1. Ru3AlSi2 [P4/mmm]: DFT-r2SCAN volume 12.6 Å^3/atom
2. protactinium plutonium nitride Pa5PuN6 [No. 12]: DFT-r2SCAN volume 15.1 Å^3/atom
3. Mg-Pd-Ag compound Mg2PdAg5 [No. 55]: DFT-r2SCAN volume 17.0 Å^3/atom
4. La-Al-Sn compound La5Al2Sn [No. 140]: DFT-r2SCAN volume 32.0 Å^3/atom
5. K2PaPo3 [C2/m]: r²SCAN+rVV10 volume 40.2 Å^3/atom
6. Ta-Fe-Al compound Ta4FeAl [No. 124]: DFT-r2SCAN volume 16.6 Å^3/atom
7. strontium lanthanum iron oxide SrLa3Fe4O12 [No. 6]: r²SCAN+U volume 12.0 Å^3/atom
8. Hf3Ni4Sb2As2 [No. 121]: DFT-r2SCAN volume 18.5 Å^3/atom
9. Y2GeP [No. 63]: DFT-r2SCAN volume 23.0 Å^3/atom
10. K2H(BH4) [Imm2]: DFT-r2SCAN volume 14.0 Å^3/atom
11. Na3Ce2NpSe6 [C2/m]: r²SCAN+rVV10 volume 27.1 Å^3/atom
12. thallium indium neptunium chloride TlInNpCl6 [No. 102]: r²SCAN+rVV10 volume 35.1 Å^3/atom
13. C15H10F3N5O2 [P-1]: r²SCAN+rVV10 volume 9.9 Å^3/atom
14. κ-Zr9Re4B: DFT-r2SCAN volume 19.3 Å^3/atom
15. LaYSbTe [No. 160]: r²SCAN+rVV10 volume 31.7 Å^3/atom
16. La-Pt-Sn compound La3Pt2Sn7 [No. 65]: DFT-r2SCAN volume 26.1 Å^3/atom
17. manganese cobalt iridium germanide MnCoIrGe [No. 216]: DFT-r2SCAN volume 13.0 Å^3/atom
18. Sr2Eu(PO4)2 [No. 166]: DFT-r2SCAN volume 12.8 Å^3/atom
19. sodium tantalum tungsten nitride Na3Ta3WN8 [No. 166]: DFT-r2SCAN volume 12.6 Å^3/atom
20. magnesium palladium silicide MgPd2Si2 [No. 69]: DFT-r2SCAN volume 16.3 Å^3/atom
21. Tl3NpTi2Te6 [C2/m]: r²SCAN+rVV10 volume 31.3 Å^3/atom
22. sodium lithium gallium iodide NaLiGaI3 [No. 11]: r²SCAN+rVV10 volume 35.1 Å^3/atom
23. Mg-Ag-In compound Mg2Ag5In3 [No. 12]: DFT-r2SCAN volume 20.3 Å^3/atom
24. TaV2InC2 [P63/mmc]: DFT-r2SCAN volume 12.7 Å^3/atom
25. Sr-Hg compound SrHg3 [No. 194]: DFT-r2SCAN volume 27.3 Å^3/atom
26. Nb-Mn-Fe-Al compound NbMnFeAl [No. 216]: DFT-r2SCAN volume 14.5 Å^3/atom
27. Ti-Zn compound Ti5Zn [No. 65]: DFT-r2SCAN volume 16.7 Å^3/atom
28. calcium nickel gold germanide Ca2Ni3AuGe4 [No. 115]: DFT-r2SCAN volume 17.0 Å^3/atom
29. Ba-Pt-Zn compound BaPtZn [No. 187]: DFT-r2SCAN volume 26.1 Å^3/atom
30. C18H20 [P21/c]: r²SCAN+rVV10 volume 8.2 Å^3/atom; vs observed: volume 8.62 Å³/atom (296 K, diffraction)
31. ordered Sr0.5Ca0.5Au2 [No. 71]: DFT-r2SCAN volume 24.0 Å^3/atom
32. tantalum platinum sulfide Ta2PtS7 [No. 12]: r²SCAN+rVV10 volume 19.7 Å^3/atom